First-principles data

DFT (PBEsol) run on AuO2Rh [P63/mmc, no. 194] finished: Hill shear modulus = 46.94 GPa, isotropic Young's modulus in the Voigt–Reuss–Hill (VRH) scheme = 129.9 GPa, stiffness matrix element C11 = 241.5 GPa, stiffness matrix element C12 = 124.7 GPa, stiffness matrix element C13 = 161.1 GPa
HSE06+BSE run on C14H24Pb2 [C2/m, no. 12] finished: binding energy Eb of the lowest-energy direct exciton = 2.109 eV, energy of the lowest optically active exciton = 4.540 eV, BSE refractive index at 589 nm = 1.796
mBJ run on SiC (silicon carbide) [P3m1, no. 156], uniaxial strain ∥ [1-100]: -2% finished: calculated Eg (direct) = 3.820 eV [experimental value: unstrained SiC (cubic, F-43m): smallest direct gap = 6.0 eV (300 K)]
DFT (PBEsol) run on O9Pb3Ti2Zr [P4/mmm, no. 123] finished: conduction-band effective mass = 0.72 m₀
vdW-DF-C09 run on Ga2LaMgNi2 [P-3m1, no. 164], +0.8% (0001) biaxial strain finished: mean atomic volume = 18 A^3/atom
r2SCAN meta-GGA run on S4V5 [I4/m, no. 87], uniaxial strain ∥ [001]: -0.5% finished: average transverse strain = 0.100 %
PET-OMat-S (machine-learned potential) run on Mg2ScAu2Ga2 [R-3m] finished: lowest zone-center optical phonon frequency (negative if imaginary) = 62.18 cm-1
GW (G₀W₀@HSE06) run on CdScAlSe2Te2 [C2] finished: calculated electronic band gap = 2.5 eV
WC run on Ag3AuCa [I4mm, no. 107] finished: density of electronic states g(E) within roughly 0.2 eV on either side of the Fermi level = 0.392 states/eV per atom
OFR2 run on Au4Pd4Ge [I4/mmm] finished: heat of formation = -0.1 eV/atom
r2SCAN0 run on Sc2Se2Te [Immm] finished: calculated electronic band gap = 2.3 eV
r2SCAN meta-GGA run on NiSi (nickel monosilicide) [C2/m, no. 12] finished: incompressibility = 194 GPa [experimental value: NiSi (Pnma): bulk modulus = 165 GPa (powder, 300 K, synchrotron X-ray diffraction in a diamond anvil cell)]
HSE06 hybrid DFT run on K3MgO12P3Zn2 [C2, no. 5] (remark: doubtful: it includes the strain energy of another functional's geometry) finished: heat of formation = -2.4 eV/atom
PET-OMat-S (machine-learned potential) run on LiScSe2 [P3m1] finished: incompressibility = 42 GPa
rVV10 run on Te2BiAsCl2 [Cm] finished: incompressibility = 28 GPa
PBEsol+D3 run on Bi2CuK4Rb [R-3m, no. 166] finished: calculated Eg (direct) = 0.654 eV
DFT (PBEsol) run on NiSi2 (nickel disilicide) [Fm-3m, no. 225] finished: mean atomic volume = 13 A^3/atom [experimental value: volume = 13.17 Å³/atom (diffraction)]
PET-MAD-S 1.6 (machine-learned potential) run on Cs3Au2I [C2/m], Immm order finished: mean atomic volume = 51 A^3/atom
DFT (PBEsol) run on Cu2HgS2Te2Zr [C2, no. 5], uniaxial [001] strain of -2.25%, laterally clamped finished: conduction-band effective mass = 0.33 m₀
r2SCAN meta-GGA run on Mg3Pd12W [P4/mmm, no. 123], at p = 3 GPa finished: (V − V0)/V0 = -1.772 %
SevenNet-0 (machine-learned potential) run on Cs5CuO2Te [P4/mmm, no. 123] finished: stiffness matrix element C44 = 5.87 GPa, νH = 0.315, longitudinal sound velocity vl (polycrystalline) = 2.485 km/s, transverse wave speed cT in a polycrystalline solid = 1.292 km/s, ΘD (elastic) = 127.7 K
HSE06 hybrid DFT run on In2MgSe2Te2 [C2, no. 5] finished: heat of formation = -0.7 eV/atom
HSE06 hybrid DFT run on AsCsLi2O4 [I-42m, no. 121] finished: ρ_calc = 3.994 g/cm³, ⟨dNN⟩ = 1.973 angstrom, cell parameter a = 5.563 angstrom, mean distance between the lithium site and the 4 closest atoms = 2.241 angstrom
LAK run on Ca2FeMoO6 [Fm-3m] finished: calculated electronic band gap = 0.0 eV
r2SCAN meta-GGA run on OSe3Sr4 [P4/mmm, no. 123] finished: orientationally averaged effective hole mass (harmonic average) = 0.534 m₀
GW (G₀W₀@PBE) run on bcc antimony, at p = 4 GPa finished: calculated electronic band gap = 0.0 eV [experimental value: Sb (amorphous) at ambient pressure: band gap = 0.1 eV]
r2SCAN meta-GGA run on S4Sn3Te4Ti [C2, no. 5], +1.5% (100) biaxial strain finished: cell parameter a = 12.82 angstrom, b = 7.917 angstrom, lattice constant c = 7.839 angstrom, ρ_calc = 5.088 g/cm³, ⟨dNN⟩ = 2.635 angstrom, minimum first-shell distance around S = 2.417 angstrom
DFT (PBEsol) run on CrRb3Te4 [I-43m, no. 217] finished: density of electronic states g(E) within roughly 0.2 eV on either side of the Fermi level = 0.522 states/eV per atom, spin polarization around the Fermi energy = 99.80 %, maximum site-projected spin moment = 1.409 Bohr magnetons
PET-OMat-S (machine-learned potential) run on CdPb3Se4 [P4/mmm, no. 123], P4/mmm atomic arrangement finished: mean atomic volume = 29 A^3/atom
r2SCAN meta-GGA run on Ta3W4 [R3m] finished: ρ_calc = 18.15 g/cm³, ⟨dNN⟩ = 2.757 angstrom, cell parameter a = 4.547 angstrom, lattice constant c = 19.59 angstrom, average distance from the W site to the atoms in its nearest-neighbour shell = 2.848 angstrom
PBEsol+U run on HTT La2NiO4 finished: maximum site-projected spin moment = 1.689 Bohr magnetons [experimental value: La2NiO4 (P42/ncm): ordered moment = 1.7 μB (for Ni, roughly)]
r2SCAN meta-GGA run on Pb7Sc3 [Cmmm, no. 65] (remark: without LO-TO splitting) finished: highest optical phonon frequency at Γ = 167 cm-1